Calculated properties

monoclinic BaCd3O6Sr2 in C2 | HSE06 hybrid DFT | formation energy -1.83 eV per atom
hexagonal OPt in P6_3mc | r2SCAN meta-GGA | volume 12.2 Å³ per atom; vs measured: OPt (P42/mmc): volume 12.34 Å³/atom (diffraction)
tetragonal Ir5Ni3 in I-4m2, -0.8% (001) biaxial strain | r2SCAN meta-GGA | lattice constant a 3.681 Å | lattice constant c 15.19 Å | density 18.34 g/cm³ | mean distance to the nearest neighbour 2.597 Å | shortest distance from Ni to its first shell of neighbours 2.591 Å | longest distance from Ni to its first shell of neighbours 2.686 Å
monoclinic Ge5MoNb2Si in C2 | GGA-PBEsol | density of states within about 0.2 eV of the Fermi level 0.379 states/eV per atom | shear modulus (Hill average) 125.1 GPa | Young's modulus (Hill average) 301.4 GPa | Poisson's ratio (Hill average) 0.204 | longitudinal speed of sound in a polycrystal 6.435 km/s | transverse speed of sound in a polycrystal 3.923 km/s
tetragonal BaCl4Sn in P4/mmm | r²SCANh | calculated band gap 3.50 eV
hexagonal CdCo in P6/mmm, ++− spin pattern | GGA-PBEsol | largest spin moment on one atom 0.814 μB
monoclinic Al8Ir3Pt2Rh3 in C2/m | GGA-PBEsol | density of states within about 0.4 eV of the Fermi level 0.269 states/eV per atom | energy relative to the Fmm2 order with 57% unlike pairs -4.527 meV/atom
Sc2TiZnN in P4/mmm, -4.5% uniaxial strain along [001] | r2SCAN meta-GGA | volume 15.4 Å³ per atom
orthorhombic Cd2HgS2Se in Imm2 | PET-MAD-S 1.6 (machine-learned potential) | formation energy -0.62 eV per atom
tetragonal Fe2MnNi in P4/mmm, +1.6% (001) biaxial strain | GGA-PBEsol (remark: doubtful) | strain normal to the (001) plane -1.554 %
orthorhombic Be8Ta3Zr in Fmmm | SCAN+rVV10 | density of states within about 0.4 eV of the Fermi level 0.350 states/eV per atom
cubic GeLa3N in Pm-3m | rMS-RPBEl | formation energy -0.87 eV per atom
trigonal CFe6N2 in P-31m, at 20 GPa | rSCAN | magnetic moment 1.11 μB per atom
tetragonal CoCu2Hf2IrSc2 in P-4m2, +4.5% (100) biaxial strain | PET-OMat-S (machine-learned potential) | energy relative to the unstrained cell 37.90 meV/atom | mean in-plane stress, positive in tension 7.470 GPa
tetragonal CrHf2Ir in P4/mmm | r2SCAN meta-GGA | bulk modulus 175 GPa
LaPd4Si in Cmmm | GGA-PBEsol | density of states within about 0.2 eV of the Fermi level 0.459 states/eV per atom
monoclinic Pd3Se4 in C2/m | WC | density of states within about 0.2 eV of the Fermi level 0.465 states/eV per atom
tetragonal AlCo2Ti in P4/mmm | AM05 | density of states within about 0.2 eV of the Fermi level 0.805 states/eV per atom | mean Fermi velocity 2.535 10⁵ m/s | spin polarisation near the Fermi level 3.25 % | largest spin moment on one atom 0.224 μB; vs measured: AlCo2Ti (Fm-3m): ordered moment 0.35 μB (for Co)
cubic MgNbNi2 in Fm-3m | HSE06 hybrid DFT | elastic constant C44 62.60 GPa | Poisson's ratio (Hill average) 0.353 | longitudinal speed of sound in a polycrystal 5.666 km/s | transverse speed of sound in a polycrystal 2.697 km/s | elastic Debye temperature 376.5 K
tetragonal HfMgPtZn in P4_2/mmc, +3.6% (001) biaxial strain | HSEsol+SOC | volume 17.4 Å³ per atom
ZnPbTe2 in P4/mmm | optB88-vdW | volume 30.3 Å³ per atom
tetragonal La3Ni2S6 in I4/mmm | HSEsol | volume 21.3 Å³ per atom
triclinic Cr10MoW in P-1 | HISS | volume 11.9 Å³ per atom
cubic perovskite CdF3K | HSE06 hybrid DFT (remark: doubtful) | hole mass (harmonic mean over directions) 1.001 m_e